First-principles data

## In3GaAlP5 in R3m
vdW-DF3-opt2 results
cell volume per atom: 24 Å3/atom

## Ti2CoPb in F-43m
EAM (force field) results
bulk modulus B: 117 GPa

## Mg3SrO4 in Cmmm
PBEsol results
computed bandgap: 3.2 eV

## CaCo2O6 in P-31m, +1.5% strain applied along the [11-20] axis
HSE12s results
magnetic moment per atom: 0.4 μ_B/atom

## Ba2CaH6 in Fm-3m
vdW-DF3-opt2 results
conduction-band effective mass: 0.40 m₀

## CaPtAl in P4/nmm
r2SCAN results
computed bandgap: 0.0 eV

## Al3Ru2 in P-3m1
optB88-vdW results
near-Fermi-level density of states (DOS, window half-width ≈ 0.2 eV): 0.378 states/eV per atom

## YWO4 in C2/c
MACE-MPA-0 (machine-learned potential) results
polycrystalline shear modulus in the Voigt-Reuss-Hill approximation: 63.24 GPa
aggregate Young's modulus Y (VRH): 165.5 GPa
VRH Poisson's ratio: 0.309
longitudinal sound velocity vl (polycrystalline): 5.576 km s⁻¹
polycrystalline shear wave velocity: 2.933 km s⁻¹
Debye temperature from elastic wave velocities: 418.8 K

## V2NbMoSi4 in Pmm2
PBEsol results
minimum optical phonon frequency ω_min at the Γ point (imaginary modes negative): 99.71 cm^-1

## Nb2W3C2N3 in P-6m2
PBEsol results
ρ(300 K): 46 μΩ cm

## Ag2CdVTe4 in I-42m
PBEsol+SOC results
near-Fermi-level density of states (DOS, window half-width ≈ 0.2 eV): 0.423 states/eV per atom
largest local spin magnetic moment μ_spin: 1.300 μB
maximum on-site orbital magnetic moment (absolute value): 0.025 μB

## Mg2La3In in Cmmm
PET-OMat-S (machine-learned potential) results
minimum optical phonon frequency ω_min at the Γ point (imaginary modes negative): 22.95 cm^-1

## γ′-Ni3Al in Pm-3m
LDA results
near-Fermi-level density of states (DOS, window half-width ≈ 0.2 eV): 1.078 states/eV per atom
average Fermi velocity: 2.187 10⁵ m/s
degree of spin polarisation around EF: -20.48 %
largest local spin magnetic moment μ_spin: 0.175 μB
experiment: ordered moment = 0.075 μB (cubic Cu3Au type (L1_2), for Ni, magnetisation)

## FeRh2In in P4/mmm
HSE06 results
magnetic moment per atom: 1.3 μ_B/atom

## NiCu2Ag2 in Cm
HSE06 results
cell volume per atom: 14 Å3/atom

## RbClF in I4/mmm
DSH results
computed minimum direct band gap: 7.660 eV